Calculated properties

Compound & Symmetry & measured & Theory & Result \\
\hline
Sc$_{15}$VRu$_8$OsPt$_7$ & R3m & - & DFT-r2SCAN & formation enthalpy -0.92 eV/atom \\
LiMgN & Pnma & LiMgN (alloy, Fm-3m): band gap 3.2 eV (photoacoustic spectroscopy) & DFT-HSE06 & calculated band gap 3.48 eV \\